Benchmark for KCo(C2H8N2)(CO3)2·H2O (P2/c)

Volume. Calculations give 9.53 Å³/atom with r2SCAN+U+rVV10. In the lab it is 9.81 Å³/atom (173 K, diffraction).